Calculated properties

Cs<sub>2</sub>Mg<sub>2</sub>SbBi [#99] / PBEsol+D3(BJ) (remark: doubtful: it includes the strain energy of another functional's geometry) / formation energy: -0.57 eV per atom
orthorhombic Pb₃STeSe [Cmcm, #63] / TPSS / hole mass (harmonic mean over directions): 0.155 m_e
Y<sub>2</sub>TeSeF<sub>2</sub> [#12], +1% biaxial strain in the (010) plane, other dimensions held / DD-RSH-CAM / calculated band gap: 1.95 eV
Si<sub>3</sub>C [#31] / PBEsol / density of states within about 0.2 eV of the Fermi level: 0.159 states/eV per atom
MgGe2HgTe4 [P2/m] / PBEsol / formation energy: -0.25 eV per atom
Ga<sub>2</sub>B<sub>3</sub>As<sub>3</sub>Sb<sub>2</sub> [#44] / r2SCAN / density: 5.612 g/cm³ / mean distance to the nearest neighbour: 2.273 Å / lattice constant a: 3.733 Å / lattice constant b: 3.752 Å / lattice constant c: 27.05 Å / mean distance from the B site to its 4 nearest neighbours: 2.233 Å
K4SnGeSe2Te2 [Pm] / PBEsol / electron effective mass: 0.34 electron masses
Al<sub>4</sub>NP<sub>3</sub> [#160] / optB88-vdW / shear modulus (Hill average): 47.65 GPa / Young's modulus (Hill average): 122.2 GPa / elastic constant C11: 152.2 GPa / elastic constant C12: 67.44 GPa / elastic constant C13: 48.58 GPa
IrCoSi<sub>2</sub> [#31] / mBEEF (remark: doubtful: it includes the strain energy of another functional's geometry) / formation energy: -0.53 eV per atom
Ta3Nb4 [I4/mmm], +1.5% biaxial strain in the (110) plane, other dimensions held / PBEsol / calculated band gap: 0.00 eV
ZrAlC<sub>2</sub> [#123] / PET-OMAD-S (machine-learned potential) / volume: 11.5 Å³ per atom
Ti<sub>2</sub>NbMoN<sub>4</sub> [#187] / HSE06 / calculated band gap: 0.00 eV
Sr<sub>4</sub>PbTe<sub>5</sub> [#87] / PBEsol / elastic constant C13: 9.96 GPa / elastic constant C33: 93.25 GPa / elastic constant C44: 13.42 GPa / Poisson's ratio (Hill average): 0.259 / longitudinal speed of sound in a polycrystal: 3.438 km/s / transverse speed of sound in a polycrystal: 1.961 km/s
TiCu<sub>4</sub>Al [#65] / HSE06 / formation energy: -0.19 eV per atom
rubidium hexachlorozirconate [#148], +2.4% biaxial strain in the (11-20) plane / LDA / calculated smallest direct gap: 3.373 eV
TaGe2 [I4/mmm] / r2SCAN / phonon-limited resistivity at 300 K: 10.3 μΩ cm; vs experiment: TaGe2 (P6222): resistivity 70.5 μΩ cm (298 K)
ordered In<sub>0.25</sub>Al<sub>0.75</sub>P<sub>0.75</sub>As<sub>0.25</sub> [#156], on the lattice of GaAl3P3As / PBEsol / lowest optical phonon at the zone centre (negative if imaginary): 47.40 cm⁻¹ / mean electronic relative permittivity: 9.016 / long-wavelength refractive index (mean over directions): 3.003 / birefringence (extraordinary less ordinary index): 0.092
ordered MgSn<sub>0.5</sub>Ge<sub>0.5</sub>P<sub>2</sub> [#82] / r2SCAN / formation energy: -0.40 eV per atom
Re3Sn [Pm-3n] / HSE12 / density of states within about 0.2 eV of the Fermi level: 0.777 states/eV per atom
In<sub>3</sub>Al<sub>3</sub>As<sub>2</sub>Sb<sub>4</sub> [#156] / SOGGA11 / formation energy: -0.13 eV per atom
K2WO4 [Fd-3m] / SCAN / calculated band gap: 5.44 eV
Ba<sub>3</sub>FeBi<sub>2</sub>O<sub>9</sub> [#164], +4.5% shear strain between [11-20] and [1-100] / r2SCAN / density of states within about 0.4 eV of the Fermi level: 0.085 states/eV per atom / spin polarisation near the Fermi level: -19.18 % / largest spin moment on one atom: 3.842 μB / energy relative to the unstrained cell: 6.898 meV/atom / shear stress: 3.290 GPa
orthorhombic Pr₂Fe₃CuB₄ [C222, #21] / PBEsol / bulk modulus: 117 GPa
Be2ZnSe3 [Cc], +3.6% biaxial strain in the (001) plane, other dimensions held / PBEsol / lowest optical phonon at the zone centre (negative if imaginary): 74.90 cm⁻¹ / mean electronic relative permittivity: 6.514 / long-wavelength refractive index (mean over directions): 2.552
Mg2SbAs3 [C2] / HSE12s / electron effective mass: 0.22 electron masses
ordered In<sub>0.2</sub>Ga<sub>0.6</sub>Al<sub>0.2</sub>As<sub>0.4</sub>Sb<sub>0.6</sub> [#8], at 1.5 GPa / PBEsol (remark: without LO-TO splitting) / highest zone-center phonon: 331 cm⁻¹
lithium oxide [#164] / LDA / calculated band gap: 2.05 eV; vs experiment: Li2O (Fm-3m): optical gap 6.6 eV (optical absorption)
LaRu<sub>2</sub>GeP [#107], +2% biaxial strain in the (001) plane / SevenNet-0 (machine-learned potential) / lowest optical phonon at the zone centre (negative if imaginary): 55.96 cm⁻¹
PdCuGa<sub>2</sub> [#225] / r2SCAN / density: 9.172 g/cm³ / mean distance to the nearest neighbour: 2.630 Å / lattice constant a: 6.074 Å / mean distance from the Ga site to its 8 nearest neighbours: 2.630 Å
ordered Mg<sub>0.2</sub>Zn<sub>0.8</sub> [#87] / BLYP / density of states within about 0.2 eV of the Fermi level: 0.347 states/eV per atom
CsHI<sub>2</sub> [#15] / LDA / transverse speed of sound in a polycrystal: 0.937 km/s / elastic Debye temperature: 91.05 K
Ni10SnSi [C2/m] / r2SCAN / volume: 11.2 Å³ per atom